ordered PbHf$_{0.5}$Zr$_{0.5}$O$_{3}$ (Pmm2) by SevenNet-0 (machine-learned potential) → formation energy -2.53 eV per atom
ordered Ga$_{1.5}$Al$_{0.5}$O$_{3}$ (Cm), uniaxial strain ∥ [001]: +1% by LDA → energy relative to the unstrained cell 0.735 meV/atom, uniaxial stress, positive in tension 2.352 GPa
ordered Sn$_{0.125}$Ge$_{0.875}$ (R3), (0001) in-plane biaxial strain of +3.6%, no out-of-plane cell relaxation by PBE → calculated band gap 0.00 eV [experimental value: Sn0.125Ge0.875 (alloy, Fd-3m): band gap 0.49 eV (film, 4 K, photoluminescence peak)]
PdTa$_{2}$S$_{4}$Se$_{2}$, two-dimensional structure by PBEsol → work function 5.57 eV